Computed values

## NaLiMgS2 in P3m1
r²SCAN+U ΔSCF (by force constants at a structure that a learned potential relaxed and DFT didn't) results
emission linewidth of Eu²⁺ at T = 300 K: 188 meV

## KBr in Pm$\bar{3}$m
a calculation of Eu²⁺'s light (r²SCAN+U ΔSCF and a learned potential's force constants) results
emission linewidth of Eu²⁺ at T = 300 K: 132 meV